- orthorhombic ordered GaAs<sub>0.25</sub>Sb<sub>0.75</sub> in Pmm2, No. 25: PET-OMat-S (machine-learned potential) formation energy per atom -0.18 eV atom⁻¹
- NbCoNiAl in F-43m: WC D(E) averaged from about 0.2 eV below to about 0.2 eV above E<sub>F</sub> 1.028 states/eV per atom, average v<sub>F</sub> 2.102 10⁵ m/s, spin polarisation of the electronic states near the Fermi level -21.75 %, largest local magnetic moment (spin contribution) 0.479 μB
- triclinic CsAlC<sub>2</sub>S<sub>3</sub>O<sub>3</sub> in P1, No. 1: SevenNet-0 (machine-learned potential) Debye temperature from elastic wave velocities 278.9 K
- GaB3N3As in R3m, on the lattice of AlB3N3As: DFT-LDA theoretical E<sub>gap</sub> 0.00 eV
- orthorhombic Ba<sub>2</sub>Cu<sub>3</sub>O<sub>5</sub> in Cmmm, No. 65: SevenNet-0 (machine-learned potential) volume per atom 15.5 Å^3/atom
- orthorhombic ZnHOF in Pmn2<sub>1</sub>, No. 31: r2SCAN meta-GGA volume per atom 9.0 Å^3/atom; vs expt.: ZnHOF (Pnma): volume = 9.38 Å³/atom (diffraction)
- rhombohedral B<sub>7</sub>P<sub>2</sub>As<sub>3</sub>Sb<sub>2</sub> in R3m, No. 160, (11-20) biaxial strain, ε = +3.6%: CAM-B3LYP theoretical E<sub>gap</sub> 3.49 eV
- cubic NaZnIrH<sub>6</sub> in F-43m, No. 216: r2SCAN meta-GGA electron effective mass m* 0.65 mₑ
- beta-PbO2 in P42/mnm, +2.4% biaxial strain in the (100) plane, other dimensions held: DFT (PBEsol) (remark: without LO-TO splitting) highest optical phonon frequency at Γ 562 cm-1; vs expt.: unstrained PbO2 (P42/mnm): highest zone-centre phonon = 653 cm⁻¹ (Raman)
- monoclinic MgHgZnCdTe<sub>4</sub> in Cm, No. 8, under biaxial strain of -3% in the (010) plane, other dimensions fixed: PBEsol+D3 strain energy 16.41 meV per atom, avg. in-plane stress (+ = tension) -2.520 GPa
- orthorhombic ordered MgS<sub>0.25</sub>Te<sub>0.75</sub> in Pmn2<sub>1</sub>, No. 31: DFT (PBEsol) volume per atom 30.3 Å^3/atom
- trigonal ZrHf<sub>2</sub>S<sub>3</sub>Se<sub>3</sub> in P3m1, No. 156: rVV10 (remark: without LO-TO splitting) highest optical phonon frequency at Γ 312 cm-1